Co9PrSi2 (I4_1/amd, tetragonal) / DFT (r2SCAN) (remark: 4f moments left out) / net magnetic moment μ 1.07 μB/atom
GaCo3Cr3As2 (P-62m, hexagonal) / DFT (PBE) / net magnetic moment μ 0.00 μB/atom
Nb3O6N (Imm2, orthorhombic) / DFT (r2SCAN) / formation energy from the elements -2.55 eV per atom
AuLu4Na3O8 (R-3m, rhombohedral) / DD-r2SCANH with spin-orbit coupling / minimum direct energy gap less the fundamental gap with the dielectric-dependent hybrid DD-r²SCANH 0.00 eV
Cu5LuS4 (P2/c, monoclinic) / hybrid DFT (HSE06) / calculated bandgap energy 2.34 eV
calcium zirconium borate (P6_3/m, hexagonal) / DD-r2SCANH with spin-orbit coupling / calculated bandgap energy 7.97 eV
Fe4Hf3Si4 (Immm, orthorhombic), spin-paired calculation / DFT (PBE) / formation energy from the elements -0.66 eV per atom
rhodium sesquisulfide (Pbcn, orthorhombic), spin-paired calculation / DFT (PBE) / formation energy from the elements -0.49 eV per atom; vs observed: Rh2S3 (Pbcn): formation enthalpy -260 kJ/mol (298 K, thermochemical tables)
Sr2FeTaO6 (P4/mbm) / r2SCAN+U / formation energy from the elements -3.01 eV per atom
Fe3Co2Cs3O10 (I-42d, tetragonal) / r2SCAN linear response, Monte Carlo / T_N (linear response) 1444 K
Zn2EuP2 (P-3m1, trigonal) / DFT (r2SCAN) / shear modulus of elasticity 46.9 GPa / Young's modulus E 116 GPa
NaBiO2 (C2/c) / DFT (r2SCAN) / electron effective mass 0.42 m_e